Simulation summary

## SbS$_{2}$ (space group C2), on the lattice of AsS2
rVV10 results
softest optical mode frequency at q = 0 (negative if unstable): 20.12 cm^-1

## TiCu$_{2}$ (space group P4/nmm)
GGA-PBEsol results
remark: without LO-TO splitting
highest optical phonon frequency at Γ: 318 cm^-1

## Na3ClBr2 (space group P-3m1)
HSE06 results
softest optical mode frequency at q = 0 (negative if unstable): 59.00 cm^-1

## CaCo2P2 (space group I4/mmm)
r²SCAN results
remark: without LO-TO splitting
highest optical phonon frequency at Γ: 369 cm^-1

## CaCuF$_{6}$ (space group R-3), +1.6% biaxial strain in the (0001) plane, other dimensions held
r²SCAN results
DOS spin polarization near E$_{F}$: 100 %
max. atomic spin moment m$_{s}$: 0.656 μ_B
energy relative to the unstrained structure: 1.126 meV/atom
half-trace of the in-plane stress tensor (compression negative): 0.677 GPa

## LaLiSTe (space group R-3m), +1.5% biaxial strain in the (10-10) plane
SevenNet-0 (machine-learned potential) results
remark: without LO-TO splitting
highest optical phonon frequency at Γ: 267 cm^-1

## LaOsSi$_{3}$ (space group I4mm), -3% biaxial strain in the (001) plane, other dimensions held
HSE06 results
remark: without LO-TO splitting
highest optical phonon frequency at Γ: 439 cm^-1

## TiAuAl$_{2}$ (space group P4/mmm)
SevenNet-0 (machine-learned potential) results
K$_{0}$: 132 GPa

## intermetallic TaNbCu3In3 (space group P4mm)
PET-OMAD-S (machine-learned potential) results
softest optical mode frequency at q = 0 (negative if unstable): 56.19 cm^-1

## SrCaSc4O8 (space group F-43m)
AM05 results
hole eff. mass (directional harmonic avg.): 1.568 mₑ

## WOCl$_{4}$ (tungsten tetrachloride oxide) (space group I4), +1% biaxial strain in the (001) plane
r2SCAN+rVV10 results
softest optical mode frequency at q = 0 (negative if unstable): 79.83 cm^-1

## Ti$_{3}$Sn (space group Pm-3m), +0.8% biaxial strain in the (001) plane
WC results
density of states within about 0.2 eV of the Fermi energy: 1.463 states/eV per atom
average v$_{F}$: 2.003 10⁵ m/s
energy relative to the unstrained structure: 0.155 meV/atom
half-trace of the in-plane stress tensor (compression negative): 0.242 GPa

## CdZnPbO$_{4}$ (space group Imma)
HSE06 results
theoretical E$_{g}$^dir: 1.207 eV

## β-beryllium monoxide
Tersoff (force field) results
cell volume per atom: 7.9 Å^3/atom
experimental value: volume = 6.97 Å³/atom (diffraction)

## IrPdCuGa (space group F-43m), +2% biaxial strain in the (001) plane, other dimensions held
GGA-PBEsol results
softest optical mode frequency at q = 0 (negative if unstable): 127.6 cm^-1

## 1T-SnSe2 (space group P-3m1), +4.5% shear strain between [11-20] and [1-100]
HSE06+D3 results
remark: without LO-TO splitting
highest optical phonon frequency at Γ: 260 cm^-1

## CaNb$_{2}$O$_{6}$ (calcium metaniobate) (space group C2/m), -1% biaxial strain in the (001) plane
vdW-DF results
energy relative to the unstrained structure: 1.684 meV/atom
half-trace of the in-plane stress tensor (compression negative): -1.924 GPa

## La$_{4}$O (space group Pm-3m), -1.6% biaxial strain in the (110) plane
TM results
cell volume per atom: 26.9 Å^3/atom

## Li2SnGeTe4 (space group Fmm2)
GGA-PBEsol results
remark: doubtful: it relaxed to a cell whose proportions differ from the given one's by over 8%
density of states within about 0.2 eV of the Fermi energy: 0.086 states/eV per atom
G$_{H}$: 9.62 GPa
modulus of elasticity (Hill average): 24.81 GPa
Poisson's ratio (Voigt–Reuss–Hill average): 0.289
polycrystalline longitudinal elastic wave velocity v$_{l}$: 2.544 km/s
shear sound speed (polycrystalline): 1.385 km/s

## KGaSSe (space group R3m)
r2SCAN+D3(BJ) results
heat of formation: -1.00 eV atom⁻¹

## InTaO$_{4}$ (indium orthotantalate) (space group Cmmm)
r²SCAN results
cell volume per atom: 12.4 Å^3/atom
experimental value: InTaO4 (P2/c): volume = 11.98 Å³/atom (diffraction)

## ordered Ga$_{2}$S$_{2}$Te$_{0.5}$Se$_{0.5}$ (space group Imm2)
vdW-DF3-opt1 results
cell volume per atom: 24.7 Å^3/atom

## intermetallic CuAuMg6Zn4 (space group Imm2)
HSEsol results
theoretical E$_{gap}$: 0.00 eV

## ZrTi$_{2}$Se$_{6}$ (space group R-3), +4.5% biaxial strain in the (0001) plane
GFN1-xTB (tight binding) results
remark: doubtful: it relaxed to a cell whose proportions differ from the given one's by over 8%; without LO-TO splitting
highest optical phonon frequency at Γ: 214 cm^-1

## BaAu$_{2}$O$_{4}$ (space group I4$_{1}$/a), -1.2% uniaxial strain along [001]
r2SCAN+D3(BJ)-ATM results
softest optical mode frequency at q = 0 (negative if unstable): 88.39 cm^-1
average ε$_{∞}$: 5.785
long-wavelength index of refraction (isotropic average): 2.405

## SrCu$_{2}$O$_{2}$ (space group I4$_{1}$/amd)
r²SCAN results
softest optical mode frequency at q = 0 (negative if unstable): 56.80 cm^-1
average ε$_{∞}$: 5.559
long-wavelength index of refraction (isotropic average): 2.358
optical anisotropy Δn (n$_{e}$ − n$_{o}$): -0.070

## Nb$_{8}$Ni$_{3}$Ru (space group C2/m)
r²SCAN results
density of states within about 0.4 eV of the Fermi energy: 0.950 states/eV per atom

## ScAlO3 (space group R-3)
r²SCAN results
density ρ: 3.970 g/cm3
mean nearest-neighbor separation: 1.918 angstrom
unit-cell parameter a: 5.031 angstrom
c-axis length: 13.73 angstrom
⟨d⟩ from the Sc site to its 6 NNs: 2.123 angstrom
experimental value: ScAlO3 (perovskite, Pnma): density = 4.28 g/cm³

## In$_{5}$N$_{3}$P$_{2}$ (space group R3m)
HSE06 results
theoretical E$_{gap}$: 0.00 eV

## CdBeSSe (space group P3m1)
HSE06 results
theoretical E$_{g}$^dir: 2.741 eV

## Ta$_{2}$WSi$_{6}$ (space group C222)
r2SCAN+SOC results
heat of formation: -0.37 eV atom⁻¹

## RaS$_{2}$ (space group C2/c), -0.8% biaxial strain in the (001) plane
HSE06 results
remark: without LO-TO splitting
highest optical phonon frequency at Γ: 492 cm^-1